Calculated properties

Zr8Rh7Bi8 [P-42m] / r2SCAN / V/N: 22.5 A^3/atom
ZnPo [P63mc] / r2SCAN+rVV10 / V/N: 31.1 A^3/atom; vs expt.: ZnPo (F-43m): volume = 31.39 Å³/atom (diffraction)